Calculated properties

Al5GaSb2As4 [P3m1] by r2SCAN+D3(BJ) (remark: doubtful: it includes the strain energy of another functional's geometry) -> E_form -0.40 eV/atom
NbTaY2O8 [C2] by PBE -> cell volume per atom 12.6 Å³/atom
B4 zinc(II) oxide by PET-OMat-S (machine-learned potential) -> cell volume per atom 12.4 Å³/atom; vs experimental value: volume 11.90 Å³/atom (298 K, diffraction)
MoWGe2Si2(110) [C2/m], 9.1 Å film by PBE -> vacuum work function 4.88 eV